Computed values

| crystal | symmetry | system | experiment | theory | remark | result |
|---|---|---|---|---|---|---|
| RePd2 | Cmcm | on the lattice of ReNi2 | - | CHGNet 0.3.0 (machine-learned potential) | - | lowest optical phonon frequency at Γ (imaginary shown as negative) 130.1 cm⁻¹ |
| La6Cu3Ni intermetallic | Amm2, No. 38 | under uniaxial strain of +1% in the [010] direction | - | r²SCAN | without LO-TO splitting | highest Γ-point phonon frequency 120 cm⁻¹ |
| Mg6Hf2ZrIn3 intermetallic | C2/m, No. 12 | at p = 8 GPa | - | GGA-PBEsol | without LO-TO splitting | highest Γ-point phonon frequency 329 cm⁻¹ |
| K2Fr2OCl2 | I4/mmm, No. 139 | - | - | GGA-PBEsol | - | Hill-averaged shear modulus G_H 5.74 GPa; Young's modulus (Voigt–Reuss–Hill average) 15.20 GPa; elastic constant C11 37.02 GPa; elastic constant C12 9.39 GPa; elastic constant C13 4.87 GPa |
| LaCo2SiAs | I4mm | - | - | r2SCAN+SOC | - | magnetization M 0.3 μB per atom |
| Sn6Si3Ge | R3m, No. 160 | - | - | PET-OMAD-S (machine-learned potential) | - | formation energy 0.1 eV atom⁻¹ |
| BaNi2Si2 (barium nickel silicide) | C2/m, No. 12 | - | BaNi2Si2 (Cmcm): volume = 19.70 Å³/atom (diffraction) | MACE-MPA-0 (machine-learned potential) | - | atomic volume 20 Å^3/atom |
| Hf5Cr intermetallic | Cmmm, No. 65 | - | - | GGA-PBEsol | - | Debye temperature from elastic constants 245.5 K |